Calculated properties

DFT-PBEsol gives hcp Pt a cell volume per atom of 15 A^3/atom. Experiment gives Pt (Fm-3m) a volume of 15.09 Å³/atom (diffraction).
DFT-PBEsol gives Cd3Be5S4Se4 (P3m1) (pressure: 4 GPa) a cell volume per atom of 18 A^3/atom.
PET-MAD-S 1.6 (machine-learned potential) predicts that Ru2TaVO8 (Imm2) ((010)-plane biaxial strain: +2.4%) has a cell volume per atom of 11 A^3/atom.
DFT (r2SCAN) gives LaSe2 (P4/nmm) a cell volume per atom of 26 A^3/atom.
rSCAN gives MgCuNiIn (F-43m) a cell volume per atom of 15 A^3/atom.
PET-OMat-S (machine-learned potential) gives PbGe3 (P-4m2) ((110)-plane biaxial strain: +1%) a cell volume per atom of 29 A^3/atom.
DFT (r2SCAN) gives Pb7S3Se3Te (R3m) ((0001)-plane biaxial strain: -2%) a cell volume per atom of 28 A^3/atom.
CHGNet 0.3.0+D3(BJ) (machine-learned potential) predicts that MgBi2O6 (C2/m) has a cell volume per atom of 14 A^3/atom.
DFT-PBEsol gives PdSe5 (C2/m) a cell volume per atom of 21 A^3/atom.
DFT (r2SCAN) predicts that Pd2Ga3 (P63/mmc) has a cell volume per atom of 17 A^3/atom.
DFT-PBEsol predicts that ordered InP0.5As0.5 (Pm) has a cell volume per atom of 27 A^3/atom.
DFT (r2SCAN) gives Cr3Si-type Mo3Al (+2% uniaxial deformation along [111]) a cell volume per atom of 15 A^3/atom.
r2SCAN+rVV10 gives Sc4NO3 (Pm-3m) a cell volume per atom of 11 A^3/atom.
DFT-PBEsol predicts that ordered Sn0.4Ge0.6Se0.4Te0.6 (C2/m) has a cell volume per atom of 26 A^3/atom.
DFT-PBEsol predicts that MgSnPBi (I212121) has a cell volume per atom of 30 A^3/atom.
SevenNet-0 (machine-learned potential) gives Mn2IrAl2B2 (Cmmm) (remark: doubtful: it relaxed to a cell whose proportions differ from the given one's by over 8%) a cell volume per atom of 10 A^3/atom.
DFT-PBEsol predicts that PrMnSi (P4/nmm) has a cell volume per atom of 18 A^3/atom.
SG4 gives CuAg6Bi2 (P-62m) a cell volume per atom of 19 A^3/atom.
MACE-MPA-0 (machine-learned potential) gives Ca4FeNi2C5 (C2/m) ((001)-plane biaxial strain: +1.5%) (remark: not the ground state) a cell volume per atom of 16 A^3/atom.
DFT (r2SCAN) predicts that Ag2SnTiTe4 (Fmm2) has a cell volume per atom of 33 A^3/atom.
DFT (r2SCAN) predicts that Pb2Zn2SeTe3 (P-4m2) has a cell volume per atom of 35 A^3/atom.
DFT-PBEsol predicts that La4Y2Si3Se3 (C2/m) has a cell volume per atom of 27 A^3/atom.
PET-OMat-S (machine-learned potential) predicts that B2 PdIn has a cell volume per atom of 18 A^3/atom.
MACE-MPA-0 (machine-learned potential) predicts that HgF2 (P42/mnm) has a cell volume per atom of 18 A^3/atom. As measured, HgF2 (Fm-3m) has a volume of 14.17 Å³/atom (diffraction).
r2SCAN+SOC gives Ag7In (Fmmm) a cell volume per atom of 18 A^3/atom.
WC predicts that YScGa6 (P4/mmm) has a cell volume per atom of 18 A^3/atom.
DFT (r2SCAN) predicts that BaBe2ZnB2O6F2 (P-3) has a cell volume per atom of 10 A^3/atom.
DFT (r2SCAN) predicts that W3Ir (Pm-3n) has a cell volume per atom of 16 A^3/atom.
SevenNet-0 (machine-learned potential) gives HfSnO4 (P4/nmm) a cell volume per atom of 11 A^3/atom.
DFT-PBEsol gives Hf3Ta3Si4 (Amm2) a cell volume per atom of 17 A^3/atom.
optB86b-vdW predicts that Ta4RhIn (I422) has a cell volume per atom of 18 A^3/atom.
DFT-PBEsol gives Mn2GeSe4 (I-42m) a cell volume per atom of 24 A^3/atom. In the lab, Mn2GeSe4 (Pnma) shows a volume of 23.35 Å³/atom (diffraction).